Computed values

formula	space group	experiment	method	remark	mean atomic volume [Å³/atom]
tetragonal SrSc2HfGe2	I4mm, no. 107	-	SevenNet-l3i5 (machine-learned potential)	-	23.6
monoclinic ordered Au2As2.5P0.5	Cm, no. 8	-	DFT-r2SCAN	-	22.1
CuPt-ordered InSb0.5As0.5	-	-	MACE-MPA-0+D3(BJ) (machine-learned potential)	-	31.7
TiSnS4	P2/m	-	PBE+D3(BJ)	-	20.5
ε-FeSi-type nickel monosilicide	-	NiSi (Pnma): volume = 12.09 Å³/atom (diffraction)	DFT-PBEsol	-	11.2
4H-elemental silver	P63/mmc, no. 194	volume = 18.04 Å³/atom (diffraction)	MEAM (force field)	-	16.9
orthorhombic TaIrSi	Pnma, no. 62	volume = 14.64 Å³/atom (diffraction)	MACE-MPA-0 (machine-learned potential)	-	14.8
monoclinic Nb5V2	C2/m, no. 12	-	PET-OMat-S (machine-learned potential)	-	17.0
BiAs	C2/m	-	PET-OMAD-S (machine-learned potential)	-	27.3
tetragonal BaSrCu4O4	I-4m2, no. 119	-	rigid-ion Morse (force field)	doubtful: it relaxed to a cell whose proportions differ from the given one's by over 8%	14.9
LiCuClBr	P3m1	-	DFT-PBEsol	-	20.8
Mg3ZnSSeTe2	Pm	-	PET-OMat-S (machine-learned potential)	-	28.4